Computed values

formula; space group; theory; remark; result; experiment
orthorhombic zinc selenite; Pbca; vdW-DF2; -; volume 14.7 Å³/atom; volume 13.40 Å³/atom (diffraction)
hexagonal Ge₃La₅; P6₃/mcm; MS2; -; net moment 0.14 μB/atom; -
zinc-blende cadmium(II) selenide; -; r2SCAN meta-GGA; -; bulk modulus 51 GPa; CdSe (P63mc): bulk modulus 53 GPa
orthorhombic lithium orthothiogermanate; Pnma; vdW-DF3-opt2; -; "lattice constant a 13.996 Å; lattice constant b 7.697 Å; lattice constant c 6.131 Å"; a = 14.034, b = 7.755, c = 6.15 Å (diffraction, on the paper's own axes)
NiSO4·H2O; C2/c; LAK; -; calculated band gap 3.46 eV; -
inverse spinel cobalt gallate; Imma; PBE0; -; spin moment of Co 2.60 μB; -
double perovskite lanthanum magnesium titanate; -; BLYP; -; energy of formation -3.39 eV/atom; -
cubic palladium monohydride; Fm-3m; PBE+D3; -; volume 8.5 Å³/atom; volume 8.52 Å³/atom (diffraction)
delta′-LiAl3; Pm-3m; vdW-DF-cx; -; bulk modulus 65 GPa; -
alpha-gallium(III) arsenate; -; HSEsol; -; bulk modulus 34 GPa; -
monoclinic sodium triborate; P2₁/c; optB86b-vdW; -; volume 11.1 Å³/atom; volume 11.12 Å³/atom (diffraction)
Heusler Ni2VSn; Fm-3m; r2SCAN+D4; in its own antiferromagnetic order; net moment 0.00 μB/atom; -